First-principles data

Calculations on cubic BaSrZr2O6 (Fm-3m, #225) with PBEsol (remark: doubtful) yield a directionally averaged hole effective mass (harmonic mean) of 1.201 m_e.

With LDA, we obtain for Sn2GeSi5 (Pm) (+4.5% biaxial strain in the (100) plane, other dimensions held) an E(ε) − E(0) of 47.59 meV per atom and a mean in-plane normal stress in the tension-positive convention of 6.589 GPa.

With rev-vdW-DF2, we obtain for tetragonal Si5C4Ge (I-4, #82) ((001) biaxial strain, ε = -0.5%) an E(ε) − E(0) of 0.648 meV per atom and a mean in-plane normal stress in the tension-positive convention of -1.713 GPa.

With r2SCAN, we obtain for ScAl6C2Te2 (Pm) a calculated bandgap energy of 0.00 eV.

With r2SCAN, we obtain for tetragonal BaCrSb2 (I4/mmm, #139) (under an applied pressure of 6 GPa) a net spin moment of 0.00 μB/atom.

With PET-MAD-S 1.6 (machine-learned potential), we obtain for monoclinic Ge5HfN8 (Pm, #6) a formation enthalpy of -0.39 eV/atom.

With PBEsol, we obtain for orthorhombic SnSi2CGe2 (Imm2, #44) an average volume per atom of 19.0 Å³ per atom.

Calculations on TaWMoP3 (Amm2) (+1.2% uniaxial strain along [100]) with PBEsol yield a DOS near EF (about ±0.2 eV) of 0.424 states/eV per atom, an E(ε) − E(0) of 2.335 meV per atom and a σ_uniaxial (tensile > 0) of 4.181 GPa.

Calculations on hexagonal MoRu2Ni (P-6m2, #187) with PET-OMat-S (machine-learned potential) yield a formation enthalpy of 0.10 eV/atom.

Calculations on trigonal Ba2HfZrTe6 (P-3m1, #164) with PET-MAD-S 1.6 (machine-learned potential) yield a formation enthalpy of -1.40 eV/atom.

With HSE06@PBE, we obtain for trigonal Ag4ClI3 (P3m1, #156) a calculated Eg (direct) of 2.036 eV.

With PBEsol, we obtain for B1 barium monoselenide (under an applied pressure of 2 GPa) a lattice parameter along the a axis of 6.453 Å, a density of 5.347 g/cc, a nearest-neighbor distance averaged over all atoms of 3.226 Å, a min. Se–1NN distance of 3.226 Å, a longest Se–neighbour distance in the first coordination sphere of 3.226 Å and a volumetric strain of -4.376 %. As measured, BaSe (B1, Fm-3m) at ambient pressure has a density of 5.02 g/cm³. As measured, BaSe (Fm-3m) at ambient pressure has a = 6.59 Å (powder, X-ray diffraction).

With PW91, we obtain for CdZnSe2 (P3m1) (at 2 GPa) (remark: without LO-TO splitting) a highest Γ-point phonon frequency of 216 cm⁻¹.

Calculations on HfSnS2Se2 (P3m1) with optB88-vdW yield an effective mass of electrons of 0.41 m_e.

Calculations on hexagonal WZrS4 (P-6m2, #187) ((0001) biaxial strain, ε = +3%) with PBE+D3(BJ) (remark: doubtful: the k-mesh, or the interpolation on it, may be too coarse) yield a DOS near EF (about ±0.2 eV) of 0.199 states/eV per atom.

With LDA, we obtain for spinel cadmium thiochromite (Fd-3m, #227) (FM spin arrangement) a lattice parameter along the a axis of 10.05 Å, a density of 4.505 g/cc and a nearest-neighbor distance averaged over all atoms of 2.377 Å. Measurements on CdCr2S4 (cubic spinel, Fd-3m) find a = 10.247 Å (300 K, X-ray diffraction). Measurements on CdCr2S4 (spinel, Fd-3m) find a density of 4.259 g/cm³ (theoretical full density).

With PBEsol, we obtain for a sheet of SnSe2 an effective mass of electrons of 0.31 m_e.

Calculations on LuCuPI (P3m1) with HSE06 yield a calculated Eg (direct) of 2.538 eV.

Calculations on LuIn2N3 (Immm) with PBE yield an average volume per atom of 13.3 Å³ per atom.

With PBE+D3(BJ), we obtain for In3GaSe3S (P3m1) a formation enthalpy of -0.51 eV/atom.

With revPBE, we obtain for Cd4TeSeS2 (Cm) (remark: doubtful) a directionally averaged hole effective mass (harmonic mean) of 0.248 m_e.

Calculations on an atomically thin sheet of InGaS2 (fixed InGaSe2 cell) with PBE+SOC yield an effective mass of electrons of 0.21 m_e.

Calculations on tausonite (strontium titanium oxide) ((001) biaxial strain, ε = +2%) with PBE yield an average volume per atom of 12.6 Å³ per atom. Experiment gives unstrained SrTiO3 (Pm-3m) a volume of 11.91 Å³/atom (diffraction).

Calculations on rhombohedral scandium orthoaluminate (R32, #155) with LDA (remark: doubtful) yield a directionally averaged hole effective mass (harmonic mean) of 1.768 m_e.

With RPBE+D3, we obtain for rhombohedral Al2TeSe (R3m, #160) a formation enthalpy of -0.52 eV/atom.

Calculations on monoclinic Co2Pd2SiGe (Pm, #6) with PBE yield a DOS near EF (about ±0.4 eV) of 0.662 states/eV per atom, a spin polarisation in the vicinity of the Fermi level of -36.72 % and a maximum atom-resolved spin moment of 0.797 μB.

With PBE, we obtain for cubic CaRuO3 (Pm-3m) an average volume per atom of 12.0 Å³ per atom. Experimentally, CaRuO3 (Pnma) has a volume of 11.29 Å³/atom (diffraction).

Calculations on monoclinic GaAl (C2/m, #12) ((001) biaxial strain, ε = +1%) with MACE-MPA-0 (machine-learned potential) yield an E(ε) − E(0) of 0.747 meV per atom and a mean in-plane normal stress in the tension-positive convention of 0.683 GPa.

Calculations on TlGaPAs (Pmm2) with PBE yield an average volume per atom of 26.0 Å³ per atom.

Calculations on La2CrO6 (I-42m) (-1.5% biaxial strain in the (001) plane) with WC yield an average volume per atom of 15.4 Å³ per atom. Experiment gives unstrained La2CrO6 (C2/c) a volume of 14.26 Å³/atom (diffraction).

With PBEsol, we obtain for 4H-carborundum (-1% [11-20] uniaxial strain) a minimum optical phonon frequency ω_min at the Γ point (imaginary modes negative) of 187.0 cm⁻¹.

Calculations on tetragonal Ge2ZrNbO6 (P4/mmm, #123) with PBE yield a DOS near EF (about ±0.2 eV) of 0.369 states/eV per atom.